Calculated properties

| Formula | Symmetry | Case | Method | Remark | Result | measured |
|---|---|---|---|---|---|---|
| F2 H1 In1 | P4/mmm | point defect Zr(In), 1 in every 8 substituted | DFT (PBE) | - | cell length a 4.294 Å; unit-cell edge length c 3.769 Å; mean dopant-site bond length (CN = 2) 1.985 Å; lattice volume change on a per-atom basis 3.936 % | - |
| rock-salt BaS | Fm-3m | (110) surface, 4.4 Å film | DFT (LDA) | - | theoretical band-gap energy 2.4 eV | bulk BaS (rock salt, Fm-3m): band gap 3.78 eV (indirect) |
| antifluorite Be2B | Fm-3m | Al substituting for Be, 1 in 32 | DFT (r2SCAN) | - | density of electronic states g(E) within roughly 0.4 eV on either side of the Fermi level 0.242 states/eV per atom | - |
| BN | P-6m2 | - | hybrid DFT (HSE06) | - | theoretical band-gap energy 5.7 eV | optical gap 6.04 eV (deep-UV cryogenic micro-photoluminescence of the exciton) |
| Cd3 S1 Se1 Te1 | P3m1 | neutral point defect Se(i), simulation box of 24 atoms | DFT (PBEsol) | - | greatest distance moved by any host atom 1.073 Å | - |
| (010)-oriented Ag1 Al1 S1 Se1 surface | Cc | film thickness 8.2 Å | DFT (PBE) | - | electron affinity (EA) 4.0 eV | - |
| C1 Ge1 Sn14 | F-43m | - | DFT (PBE) | - | density of electronic states g(E) within roughly 0.4 eV on either side of the Fermi level 0.268 states/eV per atom; ΔE_mix vs. P-43m Sn7Ge and P-43m Sn7C 12.04 meV atom⁻¹; shear modulus (VRH average) 18.32 GPa; VRH-averaged elastic modulus E 47.73 GPa; maximum zone-centre vibrational frequency of the computational cell 367.3 cm^-1 | - |
| beta-cobalt aluminide | - | point defect Pd(Co), 1 in every 16 substituted | DFT (PBE) | doubtful | density of electronic states g(E) within roughly 0.4 eV on either side of the Fermi level 0.493 states/eV per atom; spin polarisation of the electronic states near the Fermi level 2.93 % | - |